Simulation summary

ordered Cd0.4Hg0.4Zn0.2Se (Cm, #8), +1.5% biaxial strain in the (001) plane, other dimensions held; HSE06; computed min. direct gap: 0.782 eV; strain-induced change in total energy: 4.386 meV atom⁻¹; average in-plane stress (tensile positive): 1.627 GPa
ordered Cd0.5Hg0.25Zn0.25Te (R3m, #160); r2SCAN; computed band gap Eg: 0.64 eV
ordered In0.25Ga0.25Al0.5N (I-42m, #121), +2.4% biaxial strain in the (001) plane; PBEsol (remark: without LO-TO splitting); highest phonon wavenumber at q = 0 (without LO–TO splitting): 645 cm⁻¹
Zr2Ti (I4/mmm, #139); HSEsol; V/N: 20.4 Å^3/atom
K4GaI5 (I4, #79), on the lattice of Rb4GaI5; r2SCAN; lowest optical phonon frequency at Γ (imaginary shown as negative): 11.47 cm⁻¹; direction-averaged optical dielectric constant: 2.970; n∞ (orientational average): 1.723; linear birefringence (e-ray index minus o-ray index): -0.014
InAlBP3 (Pmn21, #31); PET-OMAD-S (machine-learned potential); V/N: 18.4 Å^3/atom
VGe2 (I4/mmm, #139); PBEsol; resistivity ρ at 300 K: 12.7 μΩ cm
ordered Hf0.5Ti1.5MoPt (I4mm, #107), +2.4% biaxial strain in the (110) plane; HSE06; electronic density of states near the Fermi level (within about 0.2 eV): 0.460 states/eV per atom; strain-induced change in total energy: 13.31 meV atom⁻¹; average in-plane stress (tensile positive): 6.485 GPa
PdSn4 (Ccce, #68); MACE-MPA-0 (machine-learned potential); V/N: 24.6 Å^3/atom; vs observed: volume 23.55 Å³/atom (diffraction)
LiIn2AsTe2 (I-4m2, #119); HSE06; E_f: -0.63 eV atom⁻¹
VMo3N4 (P-3m1, #164); PBEsol; V/N: 9.5 Å^3/atom
In4BP4Sb (R3m, #160), at 3 GPa; r2SCAN; a-axis lattice constant: 4.029 angstrom; lattice parameter c: 50.56 angstrom; crystallographic density Dx: 5.016 g/cm3; average nearest-neighbor distance: 2.434 angstrom
AgCuZnSiSe4 (I-4, #82), +1% biaxial strain in the (100) plane; HSE12; computed min. direct gap: 1.787 eV; strain-induced change in total energy: 0.978 meV atom⁻¹; average in-plane stress (tensile positive): 0.681 GPa
In4BiSb3S4 (P1, #1); rVV10; E_f: -0.37 eV atom⁻¹
ZnPbP2 (I-42d), +2% biaxial strain in the (001) plane; PET-OMat-S+D3(BJ) (machine-learned potential); lowest optical phonon frequency at Γ (imaginary shown as negative): 58.94 cm⁻¹
Cd4MgSe4Te (Imm2); r2SCAN; crystallographic density Dx: 5.141 g/cm3; average nearest-neighbor distance: 2.658 angstrom; a-axis lattice constant: 4.386 angstrom; unit cell dimension b: 4.388 angstrom; lattice parameter c: 30.80 angstrom; average of the 4 shortest interatomic distances from the Cd site: 2.681 angstrom